{"compound": "As1 Co3 Ge2 Mn3", "space_group": "P6̄2m", "method": "r2SCAN", "volume [Å³/atom]": 13}
{"compound": "As2 Ge3 Te6", "space_group": "C2/m", "method": "rev-vdW-DF2", "volume [Å³/atom]": 28}
{"compound": "Ba1 S6 Sn5", "space_group": "P2₁", "method": "r2SCAN+rVV10", "volume [Å³/atom]": 26}
{"compound": "sillenite Bi₁₂AlO₂₀", "method": "r2SCAN", "volume [Å³/atom]": 16}
{"compound": "Al1 Pt1 Ta6", "space_group": "Pm3̄", "method": "r2SCAN", "volume [Å³/atom]": 17}
{"compound": "Al1 F1 O1", "space_group": "P6̄m2", "method": "r2SCAN", "volume [Å³/atom]": 10}
{"compound": "La4 O27 Ti2 W7", "space_group": "P321", "method": "r2SCAN", "volume [Å³/atom]": 13}
{"compound": "paramontroseite VO₂", "method": "r2SCAN", "volume [Å³/atom]": 11, "measured": "volume 11.21 Å³/atom (diffraction)"}
{"compound": "Hg1 Mg1 S2", "space_group": "R3̄m", "method": "HSE06", "volume [Å³/atom]": 24}
{"compound": "Ba5 Nb2 O9", "space_group": "P6₃/mmc", "method": "HSE06", "volume [Å³/atom]": 18}
{"compound": "B1 Ni2", "space_group": "Fddd", "method": "r2SCAN", "volume [Å³/atom]": 9, "measured": "B1 Ni2 (I4/mcm): volume 8.82 Å³/atom (diffraction)"}
{"compound": "L10 TaIr", "method": "r2SCAN", "volume [Å³/atom]": 16, "measured": "TaIr (Pmma): volume 15.47 Å³/atom (diffraction)"}